First-principles data

Q: What does r²SCAN give for calcite CaCO3 (R-3c) (+3% [0001] uniaxial strain, lateral dimensions fixed)?
A: The hole mass (harmonic mean over directions) is 2.694 m_e.

Q: What does PET-MAD-S 1.6 (machine-learned potential) give for ordered Sr0.5Ca0.5S (P4/mmm)?
A: The volume is 25.5 Å³/atom.

Q: What does PET-OMAD-S (machine-learned potential) give for NbP (I41md)?
A: The elastic constant C44 is 91.41 GPa, the Poisson's ratio (Hill average) is 0.275, the longitudinal speed of sound in a polycrystal is 6.757 km/s, the transverse speed of sound in a polycrystal is 3.762 km/s and the elastic Debye temperature is 499.4 K.
In the lab, NbP (I41md) shows a C44 of 109 GPa (tetragonal non-centrosymmetric, single crystal, 77 K, ultrasound pulse-echo).

Q: What does GGA-PBEsol give for rutile ZnF2 (P42/mnm) (remark: without LO-TO splitting)?
A: The top optical phonon is 508 cm-1.
In the lab, it shows a highest zone-centre phonon of 522 cm⁻¹ (rutile, single crystal, B2g mode).